Ti2HgC2 (P4mm), +0.75% uniaxial strain along [110]; PBE; average transverse strain: -0.160 %
silicon (C2/m), +2.4% uniaxial strain along [100]; PBEsol (remark: doubtful: the gap is so narrow that the bands may be inverted); conduction-band effective mass: 0.30 m₀ [expt.: unstrained Si (phase not stated): electron mass = 0.19 m_e (light electrons (smaller of two masses))]
Sr7Ni2MnO12 (C2); PBE+U; volume: 14 Å^3/atom
Tl2Y2S3O (Pm), +1% biaxial strain in the (001) plane; PBE; calculated lowest direct bandgap: 1.911 eV
K8CrO6 (P6_3cm); r2SCAN; magnetization M: 0.1 μB/atom
NaHg4As3 (P4/mmm); PBEsol (remark: doubtful: it relaxed to a cell whose proportions differ from the given one's by over 8%); volume: 21 Å^3/atom
YAgZnP2 (P3m1), on the lattice of LaAgZnP2; PBEsol; elastic stiffness c33: 117.4 GPa; elastic stiffness c44: 24.64 GPa; Poisson's ratio ν_H in the Hill approximation: 0.268; isotropic aggregate V_P: 4.621 km s⁻¹; speed of sound (shear waves, polycrystal): 2.601 km s⁻¹; Debye characteristic temperature from elastic data: 316.6 K
CdNi2O4 (I41/a); PBEsol; D(E) averaged from about 0.4 eV below to about 0.4 eV above E_F: 0.367 states/eV per atom; degree of spin polarisation around E_F: 53.92 %; maximum site-projected spin moment: 0.695 Bohr magnetons; relative energy vs. the Fd-3m polymorph: -5.72 meV per atom
Na3LiS4 (P-6m2); PBEsol; a-axis length: 4.316 Å; c lattice constant: 10.17 Å; mass density: 2.067 g/cm^3; ⟨d_NN⟩: 2.474 Å; distance from lithium to the closest atom in its first coordination shell: 2.710 Å; distance from lithium to the furthest atom in its first coordination sphere: 2.710 Å
In4PAs3 (R3m), at 2 GPa; PBEsol; volume: 27 Å^3/atom
TaAsO (P2_1/c); PBEsol; D(E) averaged from about 0.4 eV below to about 0.4 eV above E_F: 0.415 states/eV per atom
ZrTi3O8 (Cm), +3% biaxial strain in the (010) plane, other dimensions held; vdW-DF-C09; directionally averaged hole effective mass (harmonic mean): 2.189 m₀
Re3Rh5 (Pmm2); MACE-MPA-0 (machine-learned potential); G_H: 144.2 GPa; Hill-averaged Young's modulus: 375.8 GPa
cubic perovskite lead metastannate; PBE; volume: 14 Å^3/atom [expt.: PbSnO3 (Fd-3m): volume = 15.39 Å³/atom (diffraction)]
MnFe2Pd3 (P2/m); PET-OMat-S (machine-learned potential); volume: 14 Å^3/atom
silver; PBE; D(E) averaged from about 0.2 eV below to about 0.2 eV above E_F: 0.262 states/eV per atom; average band velocity magnitude at E_F: 14.24 10⁵ m/s; G_H: 28.47 GPa; Hill-averaged Young's modulus: 77.47 GPa; elastic stiffness c11: 112.6 GPa; elastic stiffness c12: 82.45 GPa [expt.: shear modulus = 27 GPa (isotropic), Young's modulus = 80 GPa (bulk), C11 = 122 GPa (cubic, single crystal, 298 K, adiabatic), C12 = 91.5 GPa (single crystal, 293 K, ultrasonic)]
InGaS2, sheet; PBEsol; IP: 6.4 eV
Ga3NO3 (R-3m), +2% uniaxial strain along [11-20], other dimensions held; PBE; calculated bandgap energy: 1.5 eV
WCrS4 (P-6m2), on the lattice of WCrSe4; rev-vdW-DF2; ⟨d_NN⟩: 2.395 Å; avg. NN distance at the S site (3 neighbors): 2.395 Å
Sc2Bi2Te3 (R-3m); PBE+D3(BJ); calculated bandgap energy: 0.0 eV
Ga4PAs2Sb (Pm), -0.5% biaxial strain in the (100) plane; PET-OMat-S (machine-learned potential); volume: 24 Å^3/atom
Lu2SbBi (R-3m); PET-OMat-S (machine-learned potential); bulk modulus K: 55 GPa
PbGeCl6 (P312); PBE+D3(BJ) (remark: doubtful); directionally averaged hole effective mass (harmonic mean): 4.029 m₀
Ba2RuTaO6 (P4/mmm); MACE-MPA-0 (machine-learned potential); volume: 14 Å^3/atom
Nb3WPd4Si4 (Pm); MACE-MPA-0 (machine-learned potential) (remark: without LO-TO splitting); ω_max(Γ): 339 1/cm
Pb3Zr2TiO9 (Pm), -1.6% biaxial strain in the (010) plane; PBEsol; E_strain: 5.355 meV per atom; average in-plane normal stress (+ tensile, − compressive): -3.955 GPa
TaSF2 (P4/mmm); PBEsol; a-axis length: 4.050 Å; c lattice constant: 4.666 Å; mass density: 5.445 g/cm^3; ⟨d_NN⟩: 2.102 Å; distance from sulfur to the closest atom in its first coordination shell: 2.333 Å; distance from sulfur to the furthest atom in its first coordination sphere: 2.333 Å
In5AlAs4P2 (Pmm2); WC (remark: doubtful: it includes the strain energy of another functional's geometry); formation enthalpy: -0.2 eV/atom
Pb3ZrTi2O9 (Pmm2), -1.5% biaxial strain in the (010) plane; PET-OMat-S+D3(BJ) (machine-learned potential); E_strain: 3.277 meV per atom; average in-plane normal stress (+ tensile, − compressive): -2.731 GPa
WMoO6 (P4mm), +1.5% biaxial strain in the (001) plane; PET-MAD-S 1.6 (machine-learned potential); E_strain: 7.189 meV per atom; average in-plane normal stress (+ tensile, − compressive): 5.465 GPa
In2GeSiO7 (Pm); HSE06@PBE; calculated lowest direct bandgap: 3.409 eV
stannite-type copper cadmium tin selenide, -2.4% biaxial strain in the (001) plane, other dimensions held; PET-OMAD-S (machine-learned potential); E_strain: 11.77 meV per atom; average in-plane normal stress (+ tensile, − compressive): -3.476 GPa